Computed values

r²SCAN run on La9ScMg2 (P4/mmm) finished: volume = 34 Å³/atom
r2SCAN+rVV10 run on NiZr6Br15 (Im-3m) finished: volume = 28 Å³/atom
r²SCAN run on NbNi2Rh (Pmmn) finished: volume = 13 Å³/atom
r²SCAN run on Mg3Ag2Zn9 (Immm) finished: volume = 17 Å³/atom
r²SCAN run on CaCu3Sn2 (C2/m) finished: volume = 20 Å³/atom
r2SCAN+U run on Fr2CoO3 (Cmcm) finished: volume = 24 Å³/atom
r²SCAN run on KNpVO6 (C2) finished: volume = 17 Å³/atom
r²SCAN run on Al2O3 (P-31c) finished: volume = 9 Å³/atom; vs observed: Al2O3 (R-3c): volume = 8.47 Å³/atom (300 K, diffraction)